Calculated properties

r2SCAN0 run on MnBr2 [P-3m1] finished: a-axis lattice constant = 3.885 angstrom, cell length c = 6.529 angstrom [observed: a = 3.868 Å (CdI2 type)]
B3LYP run on BaMn2Sb2 [I4/mmm] finished: calculated energy gap = 1.50 eV [observed: band gap 0.41 eV (tetragonal ThCr2Si2-type, four-probe electrical resistivity)]
r2SCAN run on La5Si3 [I4/mcm] finished: magnetic moment = 0.12 μB/atom
PBEsol run on Ba2V4Te3O18 [C2/c] finished: calculated direct band gap = 2.78 eV
r2SCANh run on wurtzite GaN [P63mc] finished: V/N = 11.3 A^3/atom [observed: volume 11.52 Å³/atom (diffraction)]
PBE run on Rb2Cu2TiS4 [P42/mcm] finished: E_f = -1.07 eV atom⁻¹
r2SCAN run on Cd4As2I3 [Pa-3] finished: calculated energy gap = 1.78 eV
vdW-DF2 run on RhGa3 [P42/mnm] finished: E_f = -0.30 eV atom⁻¹ [observed: formation enthalpy -179.6 kJ/mol (powder, high-temperature direct synthesis calorimetry)]